Calculated properties

Compound & Symmetry & System & Theory & Result & experiment \\
\hline
rhombohedral Br2 Ca1 N2 Sr3 & R-3m & - & r2SCAN meta-GGA & density 4.360 g cm⁻³; mean nearest-neighbour (NN) spacing 2.748 angstrom; a-axis lattice constant 8.058 angstrom; length of lattice vector c 19.94 angstrom; average Br-site bond length (6 nearest neighbors) 3.115 angstrom & - \\
Zr2AlSb3 & P-4m2 & - & r2SCAN meta-GGA & density 6.999 g cm⁻³; mean nearest-neighbour (NN) spacing 2.913 angstrom; a-axis lattice constant 3.939 angstrom; length of lattice vector c 8.786 angstrom; average Al-site bond length (8 nearest neighbors) 2.910 angstrom & a = 3.916, c = 8.725 Å (295 K, powder X-ray diffraction) \\
monoclinic Cs2 Ge2 S2 Se2 Sr1 & C2/m & - & r2SCAN meta-GGA & density 4.220 g cm⁻³; mean nearest-neighbour (NN) spacing 2.756 angstrom; a-axis lattice constant 18.14 angstrom; lattice parameter b 4.054 angstrom; length of lattice vector c 8.753 angstrom; angle between the a and c axes of the conventional cell 118.2 degrees & - \\
tetragonal Ag1 Ca1 Sr2 & P4mm & - & r2SCAN meta-GGA & density 3.440 g cm⁻³; mean nearest-neighbour (NN) spacing 3.447 angstrom; a-axis lattice constant 3.928 angstrom; length of lattice vector c 10.11 angstrom; average Ag-site bond length (8 nearest neighbors) 3.317 angstrom & - \\
ilmenite-type zinc metatitanate & R-3 & - & r2SCAN meta-GGA & density 5.199 g cm⁻³; mean nearest-neighbour (NN) spacing 1.900 angstrom; a-axis lattice constant 5.071 angstrom; length of lattice vector c 13.87 angstrom; average Ti-site bond length (6 nearest neighbors) 1.979 angstrom & density = 5.16 g/cm³, a = 5.078, c = 13.924 Å (single crystal, single-crystal X-ray diffraction) \\
rhombohedral C3 Lu2 N6 & R-3c & - & HSE06 hybrid DFT & density 4.598 g cm⁻³; mean nearest-neighbour (NN) spacing 1.413 angstrom; a-axis lattice constant 6.327 angstrom; length of lattice vector c 29.38 angstrom; average Lu-site bond length (6 nearest neighbors) 2.315 angstrom & a = 6.267, c = 29.367 Å (293 K, diffraction) \\
rhombohedral Al4 Ga3 In1 N8 & R3m & - & DFT (PBEsol) & density 4.953 g cm⁻³; mean nearest-neighbour (NN) spacing 1.918 angstrom; a-axis lattice constant 3.176 angstrom; length of lattice vector c 62.62 angstrom; average N-site bond length (4 nearest neighbors) 1.951 angstrom & - \\
trigonal Al1 Bi5 Ga5 P1 & P3m1 & - & r2SCAN meta-GGA & density 6.690 g cm⁻³; mean nearest-neighbour (NN) spacing 2.648 angstrom; a-axis lattice constant 4.378 angstrom; length of lattice vector c 21.70 angstrom; average Bi-site bond length (4 nearest neighbors) 2.723 angstrom & - \\
tetragonal Al2 Se6 Sr3 & I4/mmm & - & r2SCAN meta-GGA & density 4.418 g cm⁻³; mean nearest-neighbour (NN) spacing 2.625 angstrom; a-axis lattice constant 4.867 angstrom; length of lattice vector c 25.09 angstrom; d$_{avg}$ (Se site to first-shell neighbours) 2.494 angstrom & - \\
monoclinic Cd1 Hg1 Mg1 Se3 & Cm & - & r2SCAN meta-GGA & density 5.638 g cm⁻³; mean nearest-neighbour (NN) spacing 2.603 angstrom; a-axis lattice constant 14.26 angstrom; lattice parameter b 4.320 angstrom; length of lattice vector c 6.066 angstrom; angle between the a and c axes of the conventional cell 115.2 degrees & - \\
monoclinic Br3 Cl1 Hg1 Rb2 & Cm & - & r2SCAN meta-GGA & density 4.314 g cm⁻³; mean nearest-neighbour (NN) spacing 2.913 angstrom; angle between the a and c axes of the conventional cell 119.6 degrees; average Rb-site bond length (7 nearest neighbors) 3.483 angstrom & - \\
tetragonal Ca1 F4 Pb1 & P4/mmm & - & r2SCAN meta-GGA & density 5.828 g cm⁻³; mean nearest-neighbour (NN) spacing 2.423 angstrom; mean Ca–neighbor distance (8 nearest neighbors) 2.402 angstrom; mean Pb–neighbor distance (8 nearest neighbors) 2.530 angstrom & - \\
monoclinic Cl4 Cs1 Na2 Tl1 & P2/m & - & r2SCAN meta-GGA & density 3.740 g cm⁻³; mean nearest-neighbour (NN) spacing 2.965 angstrom; a-axis lattice constant 7.384 angstrom; lattice parameter b 4.248 angstrom; length of lattice vector c 7.823 angstrom; angle between the a and c axes of the conventional cell 108.2 degrees & - \\
orthorhombic Al4 Cu1 Pd1 Sc2 & Amm2 & - & r2SCAN meta-GGA & density 4.558 g cm⁻³; mean nearest-neighbour (NN) spacing 2.552 angstrom; a-axis lattice constant 6.647 angstrom; lattice parameter b 4.150 angstrom; length of lattice vector c 9.717 angstrom; average Sc-site bond length (17 nearest neighbors) 3.169 angstrom & - \\
cubic O8 Ti1 Zr3 & P-43m & -0.8% (001) biaxial strain & r2SCAN meta-GGA & density 5.758 g cm⁻³; mean nearest-neighbour (NN) spacing 1.992 angstrom; minimum first-shell distance around O 1.854 angstrom; maximum distance from O to its first-shell neighbors 2.116 angstrom; relative change in the (001) interplanar spacing 0.623 % & - \\
tetragonal In4 S1 Se1 Sn2 & I-4 & - & r2SCAN meta-GGA & density 5.225 g cm⁻³; mean nearest-neighbour (NN) spacing 2.712 angstrom; a-axis lattice constant 6.307 angstrom; length of lattice vector c 12.91 angstrom; mean Se–neighbor distance (4 nearest neighbors) 2.768 angstrom; mean S–neighbor distance (4 nearest neighbors) 2.670 angstrom & - \\
triclinic Ge1 S4 Se4 Si3 & P1 & - & r²SCAN+D3(BJ) & density 3.283 g cm⁻³; mean nearest-neighbour (NN) spacing 2.190 angstrom; a-axis lattice constant 6.210 angstrom; lattice parameter b 6.661 angstrom; length of lattice vector c 7.729 angstrom; mean Si–neighbor distance (4 nearest neighbors) 2.207 angstrom & - \\
tetragonal Cd2 Ga2 Sr1 & I4/mmm & - & DFT (PBEsol) & density 6.617 g cm⁻³; mean nearest-neighbour (NN) spacing 2.769 angstrom; a-axis lattice constant 4.481 angstrom; length of lattice vector c 11.29 angstrom; average Ga-site bond length (5 nearest neighbors) 2.691 angstrom & - \\
BeCdGeS2O2 & C2 & - & r2SCAN meta-GGA & density 4.318 g cm⁻³; mean nearest-neighbour (NN) spacing 1.877 angstrom; a-axis lattice constant 7.199 angstrom; lattice parameter b 8.421 angstrom; length of lattice vector c 4.755 angstrom; angle between the a and c axes of the conventional cell 129.3 degrees & - \\
half-Heusler TiIrAs & F-43m & - & r2SCAN meta-GGA & density 10.16 g cm⁻³; mean nearest-neighbour (NN) spacing 2.557 angstrom; a-axis lattice constant 5.905 angstrom; average Ir-site bond length (8 nearest neighbors) 2.557 angstrom & - \\
tetragonal Br2 Cl4 Cs2 Hf1 & I4/mmm & - & HSE06 hybrid DFT & density 3.878 g cm⁻³; mean nearest-neighbour (NN) spacing 2.800 angstrom; a-axis lattice constant 7.698 angstrom; length of lattice vector c 10.78 angstrom; mean Cs–neighbor distance (12 nearest neighbors) 3.843 angstrom & - \\
CaNiS2 & Cmcm & - & DFT (PBEsol) & density 3.539 g cm⁻³; mean nearest-neighbour (NN) spacing 2.331 angstrom; a-axis lattice constant 3.832 angstrom; lattice parameter b 18.98 angstrom; length of lattice vector c 4.203 angstrom; d$_{avg}$ (S site to first-shell neighbours) 2.170 angstrom & - \\
cubic B1 C1 Rh6 Y2 & Fm-3m & - & DFT (PBEsol) & density 9.599 g cm⁻³; mean nearest-neighbour (NN) spacing 2.224 angstrom; a-axis lattice constant 8.272 angstrom; average Y-site bond length (12 nearest neighbors) 2.925 angstrom & - \\
orthorhombic tin(IV) oxide (SnO$_2$) & Ama2 & - & HSE06 hybrid DFT & density 3.543 g cm⁻³; mean nearest-neighbour (NN) spacing 1.931 angstrom; a-axis lattice constant 9.701 angstrom; lattice parameter b 10.03 angstrom; length of lattice vector c 5.806 angstrom; average Sn-site bond length (4 nearest neighbors) 1.931 angstrom & SnO2 (tetragonal, P42/mnm): density = 6.9 g/cm³ \\